Simulation summary

When In$_3$P$_2$As [No. 119] is calculated with DFT-LDA, the shear modulus (Hill average) is 32.44 GPa, the Young's modulus (Hill average) is 84.07 GPa, the elastic constant C11 is 119.5 GPa, the elastic constant C12 is 31.97 GPa and the elastic constant C13 is 54.52 GPa.

When YFe$_{10}$Si$_2$ [No. 71] is calculated with DFT (PBE), the lattice constant a is 4.732 Å, the lattice constant b is 8.300 Å and the lattice constant c is 8.346 Å.

When Cd$_2$SeS [No. 115] ([100] axis strained by +2%, remaining dimensions unchanged) is calculated with CHGNet 0.3.0+D3(BJ) (machine-learned potential), the energy relative to the unstrained cell is 2.094 meV/atom and the uniaxial stress, positive in tension is 1.194 GPa.

We ran DFT (PBE) on HfSiO4 [Cmmm] and found that its volume is 10.3 Å³/atom. When HfSiO4 (I41/amd) is measured, the volume is 10.73 Å³/atom (diffraction).

We ran MACE-MPA-0 (machine-learned potential) on La$_2$Ni$_2$Ga$_3$Al [No. 38] ((010) in-plane biaxial strain of -3%) and found that its volume is 19.4 Å³/atom.

When an ultrathin sheet of W$_2$MoS$_4$Se$_2$ is calculated with RPBE (remark: doubtful), the ionization energy is 5.72 eV.

When an ultrathin sheet of RbI is calculated with DFT-LDA, the ionization energy is 5.63 eV.

We ran WC on ScPb$_2$NbO$_6$ [No. 25] (shear strain of +3% between the [010] and [001] directions) (remark: doubtful: the cells may differ in a second way, such as a distortion that only some of them made, so their differences needn't come from the stated change) and found that its calculated smallest direct gap is 2.360 eV. In experiments on unstrained ScPb2NbO6 (alloy, Pm-3m), the band gap is 3.2 eV (optical absorption edge).

When MgCrO$_2$ [No. 123] is calculated with DFT (PBEsol) (remark: not the ground state), the density is 4.488 g/cm³, the mean distance to the nearest neighbour is 1.996 Å, the lattice constant a is 3.752 Å, the lattice constant c is 2.846 Å and the mean distance from the Cr site to its 4 nearest neighbours is 1.876 Å.

When SnPtS$_4$ [No. 164] (same cell size and shape as SnPtSe$_4$) is calculated with HSE03, the calculated smallest direct gap is 1.458 eV.

We ran optB88-vdW on ZrV$_2$N$_3$ [No. 164] and found that its energy of formation is -1.41 eV/atom.

When Ga2NAs [P3m1] (+2% uniaxial strain along [11-20]) is calculated with DFT (r2SCAN), the calculated band gap is 0.00 eV.

When Nb2W3C2N3 [P-6m2] is calculated with MACE-MPA-0 (machine-learned potential) (remark: without LO-TO splitting), the top optical phonon is 469 cm-1.

We ran DFT-LDA on an ultrathin sheet of Sn$_4$S$_5$Se$_3$ (uniaxially strained in-plane by +1%, normal to a shortest lattice vector) and found that its calculated band gap is 0.89 eV.

We ran DFT (PBEsol) on akimotoite (MgSiO$_3$) [No. 148] and found that its energy of formation is -2.79 eV/atom. When it is measured, the formation enthalpy is -1490 kJ/mol (ilmenite, 298 K).

We ran MACE-MPA-0 (machine-learned potential) on RuCo [No. 12] and found that its lowest optical phonon at the zone centre (negative if imaginary) is 131.1 cm⁻¹.

We ran DFT (PBEsol) on YAl$_3$O$_6$ [No. 146] and found that its energy of formation is -3.17 eV/atom.

We ran DFT-LDA on MgSnO$_2$ [No. 99] (under 2 GPa) and found that its calculated band gap is 1.08 eV.

We ran r2SCAN+rVV10 on Al$_2$PSb [No. 160] and found that its volume is 24.6 Å³/atom.

When Y$_6$AlGaN$_8$ [No. 12] is calculated with DFT (PBE), the energy of formation is -1.33 eV/atom.

We ran DFT (PBE) on Zn$_2$SSe [No. 115] ((110) in-plane biaxial strain of +0.75%) and found that its lattice constant a is 3.952 Å, its lattice constant c is 5.630 Å, its density is 4.567 g/cm³, its mean distance to the nearest neighbour is 2.405 Å, its shortest distance from Se to its first shell of neighbours is 2.469 Å and its longest distance from Se to its first shell of neighbours is 2.469 Å.

We ran DFT-LDA on W$_3$MoSe$_6$Te$_2$ [No. 6] and found that its calculated smallest direct gap is 0.969 eV.

When ZnCuO2 [P4/mmm] is calculated with SevenNet-l3i5 (machine-learned potential), the energy of formation is -0.65 eV/atom.

When bcc Na is calculated with DFT (PBEsol), the elastic constant C44 is 6.22 GPa and the Poisson's ratio (Hill average) is 0.343. In experiments on it, the C44 is 4.34 GPa (bcc, single crystal, 299 K, adiabatic) and the Poisson's ratio is 0.342 (bcc).

We ran DFT (r2SCAN) on HfN [No. 194] (remark: doubtful) and found that its mean Fermi velocity is 4.987 10⁵ m/s.

When In$_2$O [No. 224] is calculated with DFT-LDA, the density of states within about 0.2 eV of the Fermi level is 0.520 states/eV per atom, the elastic constant C11 is 78.19 GPa, the elastic constant C12 is 52.18 GPa and the elastic constant C44 is -11.52 GPa.

We ran DFT-LDA on ZrTi$_2$Zn$_2$Sn$_2$ [No. 69] ((010) in-plane biaxial strain of -3%) and found that its volume is 16.6 Å³/atom.

When SiGe [No. 51] (shear strain of +5.4% between the [010] and [100] directions) is calculated with Tersoff (force field) (remark: without LO-TO splitting), the top optical phonon is 511 cm-1. When Si0.5Ge0.5 (diamond-type random alloy, Fd-3m) is measured, the highest zone-centre phonon is 490 cm⁻¹ (film, 300 K, Raman scattering).

When PdNi$_3$Ge$_2$Si$_2$ [No. 6] ((010) in-plane biaxial strain of -0.75%) is calculated with MACE-MPA-0 (machine-learned potential), the volume is 13.5 Å³/atom.

When ZnCdO2 [P4/mmm] (+3.6% biaxial strain in the (100) plane, other dimensions held) is calculated with MACE-MPA-0 (machine-learned potential) (remark: without LO-TO splitting), the top optical phonon is 384 cm-1.

When Ba2ScNbO6 [Pmm2] is calculated with DFT (PBEsol), the density is 6.073 g/cm³, the mean distance to the nearest neighbour is 2.144 Å, the lattice constant a is 4.086 Å, the lattice constant b is 8.235 Å, the lattice constant c is 4.132 Å and the mean distance from the Ba site to its 6 nearest neighbours is 2.817 Å.

We ran DFT (PBE) on Mg2Al2O5 [P-1] and found that its mean electron mass is 0.39 m_e.